Simulation summary

Task: estimate the PBEsol+SOC result for Mn₂C in #58 (+1.6% uniaxial strain along [010]).
Answer: density of states within about 0.2 eV of the Fermi level 1.181 states/eV per atom, largest spin moment on one atom 1.619 μB and largest orbital moment on one atom, in size 0.019 μB

Q: What does MACE-MPA-0 (machine-learned potential) give for SnTiBa₂O₆ in #225?
A: The volume is 13.8 Å³ per atom.

Q: What does hybrid DFT (HSE06) give for Al₂CuIr₂MnZr₂ in #115?
A: The density of states within about 0.2 eV of the Fermi level is 0.249 states/eV per atom.

Task: estimate the hybrid DFT (HSE06) result for Mo₂Ba₂CO₅ in #123.
Answer: calculated band gap 0.00 eV

Q: What does DFT (r2SCAN) give for PbZnNaSb in #216?
A: The density is 6.394 g/cm³, the mean distance to the nearest neighbour is 3.277 Å, the lattice constant a is 7.568 Å and the mean distance from the Zn site to its 8 nearest neighbours is 3.277 Å.

Task: estimate the hybrid DFT (HSE06) result for BaSr2RuSb2O6 in P3m1.
Answer: density of states within about 0.4 eV of the Fermi level 0.215 states/eV per atom

Task: estimate the rev-vdW-DF2 result for NbCdI4 in C2/m (remark: doubtful: a missing or small moment may come from starting with too little spin, or none).
Answer: density of states within about 0.2 eV of the Fermi level 0.712 states/eV per atom

Task: estimate the hybrid DFT (HSE06) result for argyrodite Li₆PO₅Cl.
Answer: calculated smallest direct gap 7.324 eV and median energy of the optical transitions 12.75 eV

Q: What does PBEsol+DMFT give for Ni₉MoAs₂ in #123 (+2.4% biaxial strain in the (110) plane)?
A: The largest lasting moment of a d shell in the paramagnet is 0.294 μB, the largest instantaneous moment of a d shell is 1.804 μB and the mass enhancement of the quasiparticles is 1.515.

Task: estimate the DFT (r2SCAN) result for ZnCu₂Si₂ in #12.
Answer: formation energy 0.10 eV per atom

Q: What does rev-vdW-DF2 give for GaPtLaO₆ in #149?
A: The density of states within about 0.2 eV of the Fermi level is 0.888 states/eV per atom.

Q: What does hybrid DFT (HSE06) give for CuZrGe₂ in #129 (remark: doubtful: it includes the strain energy of another functional's geometry)?
A: The formation energy is -0.54 eV per atom.

Q: What does OFR2 give for KMg4PAs2 in P4/mmm?
A: The formation energy is -0.69 eV per atom.

Task: estimate the rev-vdW-DF2 result for VHf₂S₆ in #148.
Answer: formation energy -1.43 eV per atom

Q: What does PET-OMAD-S+D3(BJ) (machine-learned potential) give for WSeS (tungsten sulfide selenide) in #44?
A: The energy relative to the C2/m order with 65% unlike pairs is -0.640 meV/atom.

Task: estimate the r2SCAN+D3(BJ) result for SiS (silicon(II) sulfide) in #36 (+1.5% uniaxial strain along [100]).
Answer: volume 22.2 Å³ per atom

As measured, unstrained MoO3 (Pnma) has a band gap of 2.9 eV.
Q: What does rev-vdW-DF2 give for α-molybdic oxide (-0.8% biaxial strain in the (100) plane)?
A: The calculated band gap is 1.63 eV.

Q: What does PBEsol+SOC give for Co₃U in #166 (+4.5% biaxial strain in the (0001) plane, other dimensions held) (remark: doubtful)?
A: The net magnetic moment is 0.14 μB per atom.

Q: What does PBEsol+DMFT give for Ti₅Co₆Ta in #65?
A: The largest lasting moment of a d shell in the paramagnet is 0.554 μB, the largest instantaneous moment of a d shell is 1.624 μB and the mass enhancement of the quasiparticles is 1.758.

Task: estimate the DFT-PBEsol result for B8N2AsP3Sb2 in C2.
Answer: median energy of the optical transitions 5.099 eV

Q: What does hybrid DFT (HSE06) give for AlInPAs in #156 (+1.5% uniaxial strain along [1-100])?
A: The volume is 24.3 Å³ per atom.

Task: estimate the r2SCAN-L result for TiSTe in R-3m (remark: doubtful: it includes the strain energy of another functional's geometry).
Answer: formation energy -1.14 eV per atom

Task: estimate the mBJ result for InGeS₃ in #12 (at 1.5 GPa).
Answer: mean electron effective mass 0.37 electron masses

Q: What does DFT (r2SCAN) give for PuNi3-type Ni₃Y?
A: The formation energy is -0.36 eV per atom.

Q: What does mBJ give for Cs2CdAsH in P21/m?
A: The onset of strong absorption (10 per μm) is 2.529 eV, the reflectance at 589 nm is 19.81 %, the refractive index at 589 nm is 2.604, the extinction coefficient at 589 nm is 0.000, the refractive index at 193 nm is 1.558 and the extinction coefficient at 193 nm is 1.194.

Measurements on FeWO4 (P2/c) find an ordered moment of 4.75 μB (for Fe, at 30 K, by neutron diffraction, on a powder).
Task: estimate the DFT (r2SCAN) result for FeWO4 in P-1.
Answer: density of states within about 0.4 eV of the Fermi level 0.407 states/eV per atom, spin polarisation near the Fermi level -99.34 % and largest spin moment on one atom 3.706 μB

Task: estimate the r2SCAN+rVV10 result for Hf₃SSe₂Te₃ in #156 (-0.8% biaxial strain in the (0001) plane).
Answer: strain normal to the (0001) plane 0.465 %

Q: What does rev-vdW-DF2 give for VHfBr₆ in #162 (spins up-up-down)?
A: The mean distance to the nearest neighbour is 2.609 Å.

Task: estimate the DFT (r2SCAN) result for GaKGeO₄ in #82 (-2% uniaxial strain along [110]).
Answer: mean electron effective mass 0.52 electron masses

Task: estimate the r2SCAN+rVV10 result for Ge₂AlTaO₆ in #148.
Answer: formation energy -2.41 eV per atom

Task: estimate the optB88-vdW result for HgZn3Se2Te2 in Pmm2.
Answer: volume 28.9 Å³ per atom

Q: What does DFT (r2SCAN) give for Co₆PtNi in #129?
A: The density is 11.01 g/cm³, the mean distance to the nearest neighbour is 2.492 Å, the lattice constant a is 3.600 Å, the lattice constant c is 14.14 Å and the mean distance from the Co site to its 12 nearest neighbours is 2.531 Å.